First-principles data

compound  space group  case  method  result  experiment
A15 Mo3Ir  -  hafnium atom occupying a molybdenum lattice site, 16.7% Hf doping  DFT-r2SCAN  unit-cell edge length a 5.026 angstrom; average distance from the dopant site to its 14 nearest neighbors 2.923 angstrom; relative change in volume per atom 3.651 %  -
magnesium zirconium nitride (MgZr3N)  Pm-3m  phosphorus atom occupying a nitrogen lattice site, 1/8 substitution  DFT-r2SCAN  unit-cell edge length a 4.571 angstrom; average distance from the dopant site to its 6 nearest neighbors 2.431 angstrom; relative change in volume per atom 3.518 %  -
Pd5AuIn4 intermetallic  P4/mmm  copper atom occupying a gold lattice site, 1/4 substitution  DFT-r2SCAN  unit-cell edge length a 3.290 angstrom; lattice constant c 15.74 angstrom; average distance from the dopant site to its 14 nearest neighbors 2.926 angstrom; relative change in volume per atom -0.786 %  -
Mn2Pd6Sn intermetallic  P-1  titanium atom occupying a manganese lattice site, 1/8 substitution  DFT-PBEsol  unit-cell edge length a 4.674 angstrom; b lattice parameter 4.855 angstrom; lattice constant c 6.279 angstrom; average distance from the dopant site to its 12 nearest neighbors 2.749 angstrom; relative change in volume per atom 0.163 %  -
M-type LuTaO4  C2/c  sulfur atom occupying an oxygen lattice site (3-fold site), 1/16 substitution  DFT-HSE06  unit-cell edge length a 7.089 angstrom; b lattice parameter 11.11 angstrom; lattice constant c 5.092 angstrom; mean separation between the doped site and its nearest neighbour (NN) 2.360 angstrom; relative change in volume per atom 5.052 %  -
cesium strontium bismuth oxide (CsSr2BiO5)  Immm  -  DFT-r2SCAN  unit-cell edge length a 4.284 angstrom; b lattice parameter 6.473 angstrom; lattice constant c 11.53 angstrom; D_calc 6.205 g/cm³; average nearest-neighbor distance ⟨dNN⟩ 2.313 angstrom; average distance between Bi and its 6 nearest neighbours 2.121 angstrom  -
lanthanum rhodium telluride (La6RhTe2)  P-62m  bromine atom occupying a tellurium lattice site, 16.7% Br doping  DFT-r2SCAN  unit-cell edge length a 8.870 angstrom; lattice constant c 4.041 angstrom; average distance from the dopant site to its 9 nearest neighbors 3.382 angstrom; relative change in volume per atom -0.842 %  -
TiNbMnRu intermetallic  P4mm  rhenium atom occupying a manganese lattice site, 1/8 substitution  DFT-r2SCAN  unit-cell edge length a 3.072 angstrom; lattice constant c 6.147 angstrom; average distance from the dopant site to its 8 nearest neighbors 2.661 angstrom; relative change in volume per atom 0.999 %  -
spinel CdIn2O4  Fd-3m  Ga substituting for In, 25% Ga  DFT-HSE06  unit-cell edge length a 9.046 angstrom; average distance from the dopant site to its 6 nearest neighbors 2.040 angstrom; relative change in volume per atom -4.659 %  -
niobium platinum boride (NbPtB)  Cmcm  carbon atom occupying a boron lattice site, 1/10 substitution  DFT-r2SCAN  unit-cell edge length a 3.486 angstrom; b lattice parameter 14.02 angstrom; lattice constant c 3.100 angstrom; average distance from the dopant site to its 2 nearest neighbors 1.665 angstrom; relative change in volume per atom -0.371 %  -
Cs2RbScF6  -  (110) film, about 13 Å thick (on the ordered crystal's own axes)  DFT-PBEsol  unit-cell edge length a 6.596 angstrom; b lattice parameter 9.328 angstrom; average nearest-neighbor distance ⟨dNN⟩ 2.267 angstrom; thickness t measured between outermost atomic centres 12.07 angstrom  -
TiCu2Al  Fm-3m  -  DFT-r2SCAN  unit-cell edge length a 5.981 angstrom  a = 6.024 Å (diffraction)